First-principles data

Compound	Space group	System	Theory	Remark	Result	observed
Ba₂SrCaSeS₃	Pm	-	r2SCAN-L	-	directionally averaged hole effective mass (harmonic mean) 0.662 mₑ	-
(100)-oriented Ga₅PAs₂Sb₂ surface	I-4m2	t_film = 8.2 Å	SOGGA	-	IP 4.6 eV	-
(001)-oriented TiMo surface	Pmmn	t_film = 8.9 Å	EAM (force field)	-	surface energy γ 1.5 J m⁻²	-
CaMg₂AsSb	P3m1	-	CHGNet 0.3.0 (machine-learned potential)	-	volume per atom 26 Å3/atom	-
LaZn₅Ga₇	C2	neutral point defect Oᵢ, simulation box of 26 atoms	DFT (PBEsol)	-	electronic density of states near the Fermi level (within about 0.4 eV) 0.360 states/eV per atom	-
MgSnPAs	I2₁2₁2₁	point defect In_Sn, 1 in every 8 substituted	PET-OMAD-S (machine-learned potential)	-	energy of substitution 0.3 eV	-
Hf2Ni4ZnIn	P-3m1	(10-10) surface, 7.2 Å film	HSE06 hybrid DFT	-	WF 4.0 eV	-
Zn₂Mo₃O₈	P6₃mc	-	HSE06 hybrid DFT	doubtful: this method may have relaxed the cell to another structure than the given one	calculated largest gap near EF 1.758 eV; calculated ε(lowest unoccupied) − ε(highest occupied) 1.758 eV	band gap 1.9 eV
chalcopyrite-type ZnGeP₂	-	-	optB88-vdW	-	bulk modulus K 72 GPa	bulk modulus 79 GPa (energy-dispersive x-ray diffraction in a diamond anvil cell)
Al₂Te₂Se	I4₁md	-	r2SCAN meta-GGA	-	calculated density 3.691 g/cc; average nearest-neighbor distance ⟨dNN⟩ 2.469 Å; lattice constant a 7.558 Å; unit-cell edge length c 12.23 Å; average distance from Te to its 3 nearest neighbors 2.667 Å	-
BaCaZn	I4mm	-	r2SCAN+SOC	-	formation enthalpy -0.1 eV/atom	-
(100)-oriented orthorhombic BaGeO₃ surface	-	t_film = 4.6 Å	r2SCAN meta-GGA	-	IP 6.0 eV	-
Fe5Si	Cmmm	(010) surface, 17.7 Å film	N12	-	electronic density of states near the Fermi level (within about 0.2 eV) 0.939 states/eV per atom; spin polarization near EF 9.26 %; largest atomic spin magnetic moment 2.271 μB	-
Y₃Au₂Zn₃	Cmcm	-	HSE12	-	electronic density of states near the Fermi level (within about 0.4 eV) 0.553 states/eV per atom	-
Si₅CGe₄	I-4	substitutional vanadium on the Si site (next to 1 C), 1 in every 15 substituted	r2SCAN meta-GGA	-	M_tot per cell 1 μB; largest atomic spin magnetic moment 1.096 μB	-
Ga₃Se₂S	P3m1	point defect P_Se (site 4 of 4), 1 in every 12 substituted	HSE06+D3(BJ)	-	calculated ε(lowest unoccupied) − ε(highest occupied) 0.000 eV; largest atomic spin magnetic moment 0.216 μB	-
YScN₂	P2/m	point defect O_N (site 2 of 4), 1 in every 12 substituted	r2SCAN+rVV10	-	energy of substitution -3.2 eV	-
InGaSe₃	P2₁/m	nanosheet, 2L	rVV10	-	cleavage energy 0.1 J m⁻²	-
C54 RuAl₂	-	point defect Tl_Al, 6.25% Tl-doped	GW (G0W0 from r2SCAN)	-	calculated largest gap near EF 0.879 eV; calculated ε(lowest unoccupied) − ε(highest occupied) 0.879 eV	undoped RuAl2 (Fddd): band gap 0.3 eV (polycrystal, 95% dense, Arrhenius fit of resistivity above 500 K)
(010)-oriented CuZn₃Ga surface	Cmcm	t_film = 5.7 Å	DFT-LDA	doubtful: it includes the strain energy of another functional's geometry	surface energy γ 1.6 J m⁻²	-
Cu3Au-type PtCu₃	-	point defect Li_Pt, 1 in every 8 substituted	r2SCAN meta-GGA	-	electronic density of states near the Fermi level (within about 0.4 eV) 0.374 states/eV per atom	-
(100)-oriented SrHg₂In₂ surface	I4/mmm	t_film = 4.6 Å	DFT (PBEsol)	-	WF 4.0 eV	-
(001)-oriented Y₂Zr₂N₃ surface	C2/m	t_film = 11.1 Å	HSE06 hybrid DFT	doubtful: it includes the strain energy of another functional's geometry	surface energy γ 1.8 J m⁻²	-
Y₅ScN₆	C2/m	point defect Si_N (site 2 of 2), 1 in every 24 substituted	DFT (PBEsol)	doubtful	M_tot per cell 0.488 μB; largest atomic spin magnetic moment 0.146 μB	-